* NbSn2S6 (space group R-3): rVV10 bulk modulus B 37 GPa
* B2 FeSi: r2SCAN meta-GGA bulk modulus B 268 GPa; vs measured: bulk modulus = 225 GPa (powder, experimental equation of state to 67 GPa)
* rhombohedral SrNiLiGa (space group R3m, rhombohedral): MACE-MPA-0 (machine-learned potential) bulk modulus B 39 GPa
* ScCoFeGe2 (space group I-4m2): DFT-LDA bulk modulus B 161 GPa
* tetragonal SrRhZn (space group P4/nmm, tetragonal): PET-MAD-S 1.6 (machine-learned potential) bulk modulus B 45 GPa
* cubic Ti6ZnAl (space group Pm-3, cubic): GGA-PBEsol bulk modulus B 120 GPa
* rhombohedral Cs3RhF6 (space group R-3, rhombohedral): PET-MAD-S 1.6 (machine-learned potential) bulk modulus B 35 GPa
* Ba2CaBi2 (space group P-3m1): r2SCAN meta-GGA bulk modulus B 26 GPa
* trigonal Y2ZnGa3 (space group P3m1, trigonal): GGA-PBEsol bulk modulus B 81 GPa
* rhombohedral KCuAgBiCl6 (space group R3, rhombohedral): GGA-PBEsol bulk modulus B 13 GPa
* tetragonal Pd5AgS (space group P4/mmm, tetragonal): HSE06 hybrid DFT bulk modulus B 149 GPa
* tetragonal RuRh2Al3 (space group P4/mmm, tetragonal): PET-OMAD-S (machine-learned potential) bulk modulus B 194 GPa
* orthorhombic Nb2WMo (space group Pmmm, orthorhombic): vdW-DF2 bulk modulus B 200 GPa
* tetragonal BeZn2CdS4 (space group P-42m, tetragonal): PET-OMAD-S+D3(BJ) (machine-learned potential) bulk modulus B 81 GPa
* orthorhombic CsTlGeCl5Br (space group Imm2, orthorhombic): rev-vdW-DF2 bulk modulus B 16 GPa
* orthorhombic Ga2Al2Sb3As (space group Pmm2, orthorhombic): PET-OMat-S (machine-learned potential) bulk modulus B 50 GPa